DFT results

With DFT (LDA), we obtain for In3PNSb (Imm2, no. 44) (remark: doubtful: it includes the strain energy of another functional's geometry) a ΔH_f of 0.08 eV/atom.
Calculations on Al6As5Sb (P3m1, no. 156) (+1% biaxial strain in the (0001) plane, other dimensions held) with DFT-PBE yield an average nearest-neighbor distance ⟨d_NN⟩ of 2.506 angstrom, a shortest As–neighbor distance in the first coordination shell of 2.489 angstrom and a distance from arsenic to the furthest atom in its first coordination sphere of 2.526 angstrom.
With DFT-r2SCAN, we obtain for Sn2Sb2Se5 (Cm, no. 8) (-3% uniaxial strain along [100]) a computed band-gap energy of 0.00 eV.
Calculations on BiTiAl2O6 (R3) with DFT-PBEsol yield a ΔH_f of -2.45 eV/atom.
Calculations on CoAl (Pmm2) (started as Pm) with DFT (LDA) yield a density of states within about 0.2 eV of the Fermi energy of 0.957 states/eV per atom, a spin polarisation in the vicinity of the Fermi level of -42.79 % and a largest single-site spin moment (m_max) of 1.061 μ_B.
Calculations on ZnSiN2 (P-6m2) (on the lattice of ZnGeN2) with rev-vdW-DF2 yield a density of states within about 0.2 eV of the Fermi energy of 0.400 states/eV per atom.
With SevenNet-0 (machine-learned potential), we obtain for ordered Sn0.5Si0.5O2 (C2, no. 5) (+3% biaxial strain in the (100) plane) a mean atomic volume of 19.3 Å^3/atom.
Calculations on Hf2Ti2VN5 (I4/mmm, no. 139) with DFT-PBEsol yield a mean atomic volume of 10.1 Å^3/atom.
With DFT-PBEsol, we obtain for In2GaAlO6 (R3) (+0.75% biaxial strain in the (11-20) plane) an out-of-plane strain normal to (11-20) of -0.552 %.
With DFT-PBE, we obtain for Pt2Ni2GeSi3 (Pm, no. 6) (+3.6% uniaxial strain along [001]) an a of 5.426 angstrom, a b-axis length of 3.444 angstrom, a lattice constant c of 6.131 angstrom, a mass density of 9.631 g cm⁻³, an average nearest-neighbor distance ⟨d_NN⟩ of 2.380 angstrom and a shortest Ni–neighbor distance in the first coordination shell of 2.319 angstrom.
With PET-OMat-S (machine-learned potential), we obtain for Au4CoAgSn6 (P3m1, no. 156) a mean atomic volume of 22.6 Å^3/atom.
Calculations on BaPb2As2O8 (P1, no. 1) with DFT-PBE yield a directionally averaged hole effective mass (harmonic mean) of 1.765 mₑ.
With DFT-PBE, we obtain for Ga3V3N8 (Pm, no. 6) (-1.5% uniaxial strain along [001]) a computed lowest direct bandgap of 0.930 eV.
With DFT-r2SCAN, we obtain for K2PdF6 (Fm-3m) (remark: without LO-TO splitting) a highest Γ-point phonon frequency of 608 cm⁻¹.
With PET-OMAD-S (machine-learned potential), we obtain for Y2InN3 (P-3m1, no. 164) (-2% uniaxial strain along [0001]) a mean atomic volume of 13.5 Å^3/atom.
Calculations on H4NF (P6_3mc, no. 186) (-0.5% biaxial strain in the (0001) plane) with DFT-r2SCAN (remark: doubtful) yield a directionally averaged hole effective mass (harmonic mean) of 7.364 mₑ.
Calculations on wurtzite GaN (P6_3mc, no. 186) with Stillinger-Weber (force field) (remark: without LO-TO splitting) yield a highest Γ-point phonon frequency of 867 cm⁻¹. Experiment gives it a highest zone-centre phonon of 692 cm⁻¹ (300 K, inelastic x-ray scattering).
Calculations on C (Ia-3, no. 206) with SCC-DFTB (tight binding) yield an electron effective mass m* of 0.54 mₑ. In experiments on C (diamond, Fd-3m), the electron mass is 0.386 m_e (single crystal, conductivity, time-resolved cyclotron resonance).
With MACE-MPA-0+D3(BJ) (machine-learned potential), we obtain for monoclinic Se (P2_1/c, no. 14) (-1.5% biaxial strain in the (001) plane) an elastic strain energy of 0.835 meV atom⁻¹ and an average of the two in-plane principal stresses (tension taken as positive) of -0.289 GPa.
With PBE+D3(BJ), we obtain for InTe (R3m, no. 160) (-1.2% biaxial strain in the (0001) plane) an a of 4.257 angstrom, a lattice constant c of 26.18 angstrom, a mass density of 5.878 g cm⁻³, an average nearest-neighbor distance ⟨d_NN⟩ of 2.807 angstrom, a shortest Te–neighbor distance in the first coordination shell of 2.838 angstrom and a distance from tellurium to the furthest atom in its first coordination sphere of 2.842 angstrom. As measured, unstrained InTe (I4/mcm) has a density of 6.29 g/cm³ (298 K).
With DFT-PBEsol, we obtain for VTaC2 (P-6) (at 15 GPa) an a of 4.864 angstrom, a lattice constant c of 5.803 angstrom, a mass density of 10.72 g cm⁻³, an average nearest-neighbor distance ⟨d_NN⟩ of 2.027 angstrom, a shortest V–neighbor distance in the first coordination shell of 1.976 angstrom and a distance from vanadium to the furthest atom in its first coordination sphere of 2.050 angstrom.
With DFT-PBE, we obtain for ErSmFe17 (R3m) an a of 8.452 angstrom and a lattice constant c of 12.43 angstrom.
With PET-OMAD-S (machine-learned potential), we obtain for ordered NbAs0.5P0.5 (Imm2, no. 44) (-2.25% biaxial strain in the (001) plane, other dimensions held) an elastic strain energy of 22.82 meV atom⁻¹ and an average of the two in-plane principal stresses (tension taken as positive) of -10.47 GPa.
Calculations on WSeTe (P-6m2, no. 187) (+1.5% biaxial strain in the (0001) plane) with PBE+D3(BJ) yield an elastic strain energy of 5.760 meV atom⁻¹ and an average of the two in-plane principal stresses (tension taken as positive) of 2.761 GPa.
Calculations on ordered MnS0.5Se0.5 (C222, no. 21) with DFT-PBEsol (remark: doubtful: it includes the strain energy of another functional's geometry) yield a ΔH_f of -0.38 eV/atom.
Calculations on ordered InP0.5As0.5 (C2, no. 5) with PET-MAD-S 1.6 (machine-learned potential) yield a B_0 of 60 GPa.
Calculations on BaPbTi2O6 (P4/mmm, no. 123) with DFT-PBEsol yield a computed lowest direct bandgap of 1.912 eV.
Calculations on MgSn2ZnO4 (P4mm, no. 99) with PBE+D3(BJ) yield a ΔH_f of -1.55 eV/atom.
With DFT-r2SCAN, we obtain for ZrSnGeSi3N8 (R3m) a directionally averaged hole effective mass (harmonic mean) of 0.507 mₑ.
Calculations on SrAu5 (P6/mmm) with vdW-DF2 (remark: doubtful) yield a density of states within about 0.2 eV of the Fermi energy of 0.365 states/eV per atom.
With optB88-vdW, we obtain for ordered In0.75Ga0.25Sb (R3m, no. 160) (+2.25% uniaxial strain along [0001], other dimensions held) a computed band-gap energy of 0.00 eV.
With DFT-PBEsol, we obtain for MnP-type NiSi (Pnma) a mean atomic volume of 11.8 Å^3/atom. Experimentally, NiSi (Pnma) has a volume of 12.09 Å³/atom (diffraction).